Computed values

| Crystal | Symmetry | System | observed | Method | Remark | Calculated Eg [eV] |
|---|---|---|---|---|---|---|
| OsSe2 | Pa-3 | -3.6% biaxial strain in the (001) plane | - | PBEsol | - | 0.00 |
| Zn2GeSiN4 | Pc | - | - | HSE06@PBE | - | 3.87 |
| Sr2ZrTiO6 | #87 | - | - | PW91 | - | 2.73 |
| Hf3Zr2S10 | #12 | uniaxially strained by -1% along [010] | - | PBE | - | 0.73 |
| beta-silicon nitride | #176 | relaxed from P63/m | Si3N4 (c (cubic), Fd-3m): band gap = 4.8 eV | HSE06@PBE | - | 5.71 |
| Na2CO3 | C2/m | - | - | revPBE+D3(BJ) | - | 4.40 |
| SnS2 | Fd-3m | +1% biaxial strain in the (001) plane | SnS2 (P-3m1): band gap = 2.28 eV (single crystal, p-type, halogen-free vapor transport, 5% excess sulfur) | HSE06@PBE | - | 1.97 |
| Ag5Cl4Br | #12 | -3% (001) biaxial strain | - | vdW-DF-cx | - | 0.88 |
| MgZnO2 | #123 | uniaxially strained by -4.5% along [100] | Mg0.5Zn0.5O (alloy): band gap = 4.5 eV (film, metastable solid solution) | GW (G0W0@PBE) | - | 3.47 |
| aluminum nitride | - | - | band gap = 6.2 eV (2H, direct) | LDA | - | 4.07 |
| HfPtS4 | #12 | same cell size and shape as TiPtS4 | - | PBE+D3(BJ) | - | 0.17 |
| BiScSeTe2 | #160 | - | - | HSE06 | - | 0.81 |
| δ-GaSe | P63mc | - | GaSe (P63mc): band gap = 3.0 eV (film, 2 layers, 77 K, scanning tunnelling spectroscopy) | r2SCAN | - | 1.42 |
| HfSn3S7Se | Pm | +2% uniaxial strain along [100], other dimensions held | - | B3LYP | doubtful: the step to a band edge, which was taken from another method's bands, may not hold here | 0.85 |
| HgTe | P3221 | +1% biaxial strain in the (0001) plane, other dimensions held | unstrained HgTe (F-43m): band gap = 0.0 eV (300 K) | GW (G0W0@PBE) | - | 1.28 |
| TiGe | #216 | - | - | HSE03 | - | 0.54 |
| alpha-quartz germania | - | - | band gap = 6.6 eV (hexagonal, quartz type) | r2SCAN | - | 4.10 |
| Zr2W2C3 | #160 | +0.5% (0001) biaxial strain | - | LDA | - | 0.00 |
| PZT 50/50 | #225 | - | - | HSE06 | - | 3.56 |
| Au3AsS3 | #160 | - | - | HSE06@PBE | - | 1.35 |
| HfSSe | - | sheet | - | PBEsol | - | 0.64 |
| Al3NP2 | #156 | +3% (0001) biaxial strain | - | GW (G0W0@LDA) | - | 0.85 |
| Cd5Zn3Te8 | #8 | - | - | PBE | - | 0.69 |
| cubic cerium dioxide | - | +1% (001) biaxial strain | unstrained CeO2 (Fm-3m): band gap = 3.2 eV (approximate value) | HSE06 | - | 3.49 |